DFT results

In experiments on SnS (Pnma), the band gap is 1.09 eV (orthorhombic (GeS-type, Pnma), single crystal, 300 K, optical absorption). HSE06+D3 predicts that SnS (tin monosulfide) (#62) has a calculated electronic band gap of 0.93 eV.
r2SCAN meta-GGA gives Hg4S3Se (#215) an incompressibility of 55 GPa.